Simulation summary

Pb2CdSe2Te in Cm, No. 8
functional: DD-RSH-CAM+SOC
computed bandgap energy: 0.42 eV

Ag4SiGeS6 in Cm, No. 8
functional: DFT-HSE06
computed bandgap energy: 1.11 eV

Ti3Co2Cu in P-3m1
functional: PBEsol+SOC
computed bandgap energy: 0.00 eV

9R-barium ruthenate in R-3m, No. 166, uniaxial strain ε = +1.6% along [0001]
functional: DFT-PBEsol
computed bandgap energy: 0.00 eV

LaNi2Si2 in I4/mmm, No. 139
functional: LAK
computed bandgap energy: 0.00 eV

NbPdGa in P63/mmc, No. 194
functional: LDA+SOC
computed bandgap energy: 0.00 eV

Cd3ZnSTe3 in R3m, No. 160, ε_biax = +3% in the (11-20) plane, all other strains zero
functional: DFT-PBEsol
remark: doubtful: the gap is so narrow that the bands may be crossed or inverted
computed bandgap energy: 0.06 eV

SrPdAl3 in I4mm, No. 107, sheared by +3.38% between the [001] and [110] axes
functional: DFT-HSE06
computed bandgap energy: 0.00 eV

ZrSn2Se6 in P-3m1, No. 164, at the lattice parameters of ZrPt2Se6
functional: HSE06+D3(BJ)
computed bandgap energy: 0.00 eV

Au4BP in P4/mmm
functional: DFT-PBEsol
computed bandgap energy: 0.00 eV

BeZn3SeTe3 in Amm2, No. 38
functional: DFT-HSE06
computed bandgap energy: 2.11 eV

YSc2InN4 in I-4m2, No. 119, ε_biax = -2.4% in the (001) plane, all other strains zero
functional: EV93
computed bandgap energy: 0.92 eV

YZnNiPb2 in I-4m2
functional: DFT (LDA)
computed bandgap energy: 0.00 eV

ordered Mg0.75Zn0.25O in Pm-3m, No. 221, -4.5% [111] uniaxial strain, lateral dimensions fixed
functional: DFT-HSE06
computed bandgap energy: 4.46 eV

Bi2OS2 in P4/nmm, No. 129, sheared by +6.75% between the [001] and [100] axes
functional: HSE06+D3
computed bandgap energy: 1.11 eV
measured: Bi2OS2 (P4/nmm): optical gap = 0.99 eV (from a Tauc plot that assumes a direct transition, at an unstated temperature, by diffuse reflectance, on a powder)

ordered Al0.5In0.5O in I4mm, No. 107, uniaxial strain ε = -2% along [110]
functional: DD-r2SCANH
computed bandgap energy: 4.17 eV

magnesium telluride in Fm-3m, No. 225, at 1 gigapascals
functional: DFT-r2SCAN
computed bandgap energy: 0.97 eV
measured: MgTe (phase not stated) at ambient pressure: band gap = 3.49 eV

Cu2HgGeS2Te2 in Fmm2, No. 42, biaxial ε_∥ = -0.8%, (010) plane
functional: DFT-HSE06
remark: doubtful
computed bandgap energy: 0.61 eV

Ba2AuO2Cl in R-3m, +2% biaxial strain in the (11-20) plane
functional: DFT-PBEsol
computed bandgap energy: 2.23 eV

NaLuO2 in P63/mmc, No. 194, uniaxial strain ε = +1% along [1-100]
functional: DFT-HSE06
computed bandgap energy: 5.22 eV

ordered CdSe0.5Te0.5 in R3m, No. 160
functional: DFT-PBEsol
remark: doubtful: the gap is so narrow that the bands may be crossed or inverted
computed bandgap energy: 0.12 eV

delafossite ScCuO2 in R-3m, No. 166, uniaxial strain ε = -2.4% along [1-100]
functional: TPSSh
computed bandgap energy: 3.00 eV
measured: unstrained ScCuO2 (3-layer polytype, R-3m): optical gap = 3.88 eV (powder, UV-vis absorption spectra)

PtTe2 in P-3m1, +0.5% uniaxial strain along [11-20]
functional: DFT-PBEsol
computed bandgap energy: 0.00 eV
measured: PtTe2 (1T monolayer, P-3m1): band gap = 0.51 eV (monolayer, film, scanning tunneling spectroscopy)

SiGe in Pmma, +1.5% biaxial strain in the (010) plane
functional: DFT (LDA)
remark: doubtful: the gap is so narrow that the bands may be crossed or inverted
computed bandgap energy: 0.09 eV
measured: Si0.5Ge0.5 (alloy, amorphous): optical gap = 1.43 eV (film, hydrogenated a-Si,Ge:H, about 50 at.% Ge, magnetron sputtered, Tauc plot)